GGA-PBE run on MgMo in Pm-3m, no. 221 (remark: doubtful: the cell is unstable against strain in DFT) finished: elastic stiffness c11 = -26.41 GPa, elastic stiffness c12 = 181.8 GPa, elastic stiffness c44 = 77.58 GPa
SevenNet-l3i5 (machine-learned potential) run on AgCuF2 in P4/mmm, no. 123 finished: elastic stiffness c11 = 61.02 GPa, elastic stiffness c12 = 63.93 GPa, elastic stiffness c13 = 49.80 GPa, elastic stiffness c33 = 58.52 GPa, elastic stiffness c44 = -1.11 GPa
vdW-DF-C09 run on RhW in Pm-3m, no. 221 (remark: doubtful: the cell is unstable against strain in DFT) finished: elastic stiffness c11 = 46.66 GPa, elastic stiffness c12 = 435.7 GPa, elastic stiffness c44 = 90.14 GPa
PET-OMat-S (machine-learned potential) run on AgCuAl2 in Fm-3m finished: elastic stiffness c11 = 84.33 GPa, elastic stiffness c12 = 107.3 GPa, elastic stiffness c44 = 17.79 GPa
GGA-PBE run on AgBiO2 in P4mm, no. 99 (remark: doubtful: the cell is unstable against strain in DFT) finished: elastic stiffness c11 = 46.57 GPa, elastic stiffness c12 = 113.6 GPa, elastic stiffness c13 = 24.38 GPa, elastic stiffness c33 = 30.01 GPa, elastic stiffness c44 = 3.35 GPa
PET-OMat-S (machine-learned potential) run on CoFe4Ni3 in P4mm, no. 99 finished: elastic stiffness c11 = 308.0 GPa, elastic stiffness c12 = 55.23 GPa, elastic stiffness c13 = 129.7 GPa, elastic stiffness c33 = 251.7 GPa, elastic stiffness c44 = 76.25 GPa
PET-OMat-S (machine-learned potential) run on CoHfNiRu in F-43m, no. 216 finished: elastic stiffness c11 = 162.8 GPa, elastic stiffness c12 = 181.5 GPa, elastic stiffness c44 = 77.57 GPa
MACE-MPA-0 (machine-learned potential) run on ScN in F-43m, on the lattice of GaN finished: elastic stiffness c11 = 235.8 GPa, elastic stiffness c12 = 327.1 GPa, elastic stiffness c44 = 27.99 GPa
SevenNet-l3i5 (machine-learned potential) run on LuScO3 (lutetium scandium oxide) in P3m1, no. 156 (remark: doubtful: the cell is unstable against strain in DFT) finished: elastic stiffness c11 = 266.8 GPa, elastic stiffness c12 = 157.4 GPa, elastic stiffness c13 = 109.4 GPa, elastic stiffness c33 = 178.8 GPa, elastic stiffness c44 = 81.61 GPa
MACE-MPA-0 (machine-learned potential) run on Cu2O6SiZr in R3, no. 146 finished: elastic stiffness c11 = 255.6 GPa, elastic stiffness c12 = 163.9 GPa, elastic stiffness c13 = 61.88 GPa, elastic stiffness c33 = 143.1 GPa, elastic stiffness c44 = -5.23 GPa
MACE-MPA-0 (machine-learned potential) run on GeMgO6Si2 in R3, no. 146 (remark: doubtful: it relaxed to a cell whose proportions differ from the given one's by over 8%) finished: elastic stiffness c11 = 225.2 GPa, elastic stiffness c12 = 77.61 GPa, elastic stiffness c13 = 4.89 GPa, elastic stiffness c33 = 41.67 GPa, elastic stiffness c44 = -12.89 GPa
AM05 run on TaSTe in F-43m (remark: doubtful: the cell is unstable against strain in DFT) finished: elastic stiffness c11 = 37.17 GPa, elastic stiffness c12 = 53.28 GPa, elastic stiffness c44 = -0.01 GPa
MACE-MPA-0 (machine-learned potential) run on CdMg3S2Se2 in P3m1, no. 156, at 8 GPa finished: elastic stiffness c11 = 87.55 GPa, elastic stiffness c12 = 76.96 GPa, elastic stiffness c13 = 63.55 GPa, elastic stiffness c33 = 101.6 GPa, elastic stiffness c44 = 1.95 GPa
PET-MAD-S 1.6 (machine-learned potential) run on Ti2TaW3Al10 in P4mm finished: elastic stiffness c11 = 160.1 GPa, elastic stiffness c12 = 163.7 GPa, elastic stiffness c13 = 82.65 GPa, elastic stiffness c33 = 245.3 GPa, elastic stiffness c44 = 89.10 GPa
SevenNet-0 (machine-learned potential) run on LaScO3 (lanthanum scandium oxide) in P3m1, no. 156 (remark: doubtful: the cell is unstable against strain in DFT) finished: elastic stiffness c11 = 148.1 GPa, elastic stiffness c12 = 146.8 GPa, elastic stiffness c13 = 52.14 GPa, elastic stiffness c33 = 96.04 GPa, elastic stiffness c44 = 42.04 GPa
SevenNet-0 (machine-learned potential) run on CuInK in F-43m, no. 216 finished: elastic stiffness c11 = 24.85 GPa, elastic stiffness c12 = -1.82 GPa, elastic stiffness c44 = -18.28 GPa
PET-OMat-S (machine-learned potential) run on ErV in P-6m2, no. 187 (remark: doubtful: it relaxed to a cell whose proportions differ from the given one's by over 8%) finished: elastic stiffness c11 = 55.62 GPa, elastic stiffness c12 = 63.75 GPa, elastic stiffness c13 = 44.39 GPa, elastic stiffness c33 = 97.81 GPa, elastic stiffness c44 = 19.70 GPa
SevenNet-0 (machine-learned potential) run on AsGaInN in R3m, no. 160 finished: elastic stiffness c11 = 53.44 GPa, elastic stiffness c12 = 53.47 GPa, elastic stiffness c13 = 51.46 GPa, elastic stiffness c33 = 92.92 GPa, elastic stiffness c44 = 13.84 GPa
SevenNet-0 (machine-learned potential) run on F6GePt in R-3m, no. 166 finished: elastic stiffness c11 = 16.16 GPa, elastic stiffness c12 = 8.22 GPa, elastic stiffness c13 = 29.47 GPa, elastic stiffness c33 = 135.6 GPa, elastic stiffness c44 = 18.06 GPa
PET-MAD-S 1.6 (machine-learned potential) run on FGaHfP2 in P-6m2, no. 187 finished: elastic stiffness c11 = 77.27 GPa, elastic stiffness c12 = 83.76 GPa, elastic stiffness c13 = 68.82 GPa, elastic stiffness c33 = 255.2 GPa, elastic stiffness c44 = 29.20 GPa
PET-MAD-S 1.6 (machine-learned potential) run on Ti in Im-3m (remark: doubtful: the cell is unstable against strain in DFT) finished: elastic stiffness c11 = 64.87 GPa, elastic stiffness c12 = 110.2 GPa, elastic stiffness c44 = 36.15 GPa
PET-OMAD-S+D3(BJ) (machine-learned potential) run on t-tellurium (remark: doubtful) finished: elastic stiffness c11 = 62.63 GPa, elastic stiffness c12 = 46.05 GPa, elastic stiffness c13 = 60.16 GPa, elastic stiffness c33 = 68.21 GPa, elastic stiffness c44 = 21.41 GPa; vs lab value: C11 32.7 GPa (trigonal, single crystal), C12 9 GPa (single crystal, 293 K, ultrasonic), C13 24.9 GPa (trigonal, single crystal, 298 K), C33 71.7 GPa (single crystal), C44 31.2 GPa (trigonal, single crystal, constant electric field)
PET-MAD-S 1.6 (machine-learned potential) run on Na2NCl in P-6m2 finished: elastic stiffness c11 = 25.03 GPa, elastic stiffness c12 = 37.11 GPa, elastic stiffness c13 = 4.46 GPa, elastic stiffness c33 = 58.87 GPa, elastic stiffness c44 = 9.83 GPa
GGA-PBEsol run on isoferroplatinum (FePt3) (remark: not the ground state; doubtful) finished: elastic stiffness c11 = 345.9 GPa